Calculated properties

In experiments on La2S3 (Pnma), the volume is 25.78 Å³/atom (diffraction). When orthorhombic lanthanum(III) sulfide (Pnma) is calculated with r²SCAN+rVV10, the volume is 24.9 Å³/atom.
We ran r²SCAN+U on monoclinic Ag3BiRu2(SO4)6 (C2) and found that its largest atomic moment is 0.66 μB, its magnetisation is 0.00 T and its lead of parallel spins over the best other order is -3 meV per magnetic atom.
We ran DFT-r2SCAN on orthorhombic ZrNbMn2FeSi (Cmc2_1) and found that its mean energy of a set of vacancies is 2.69 eV.
When Vac(Ag)⁰ in orthorhombic RbAgCuVS4 (Ama2) (Ag-rich) is calculated with DFT-r2SCAN, the formation energy is 0.94 eV.
As measured, PtSi (Pnma) has a volume of 14.95 Å³/atom (diffraction). When orthorhombic platinum silicide (P2_12_12_1) is calculated with DFT-r2SCAN, the volume is 15.1 Å³/atom.
We ran DFT-r2SCAN on SrSiP2 (I-42d) and found that its magnetic moment is 0.00 μB/atom.
We ran DFT-r2SCAN on rhombohedral Ti3Sn2C2 (R-3m) and found that its density is 6.00 g/cm³, its energy above competing phases is 140 meV/atom, its cohesive energy is 5.74 eV/atom and its states at Fermi level is 0.61 per eV per atom.
When trigonal Zr30BeIn4CBi18 (P31m) is calculated with DFT-r2SCAN, the formation energy is -0.47 eV/atom.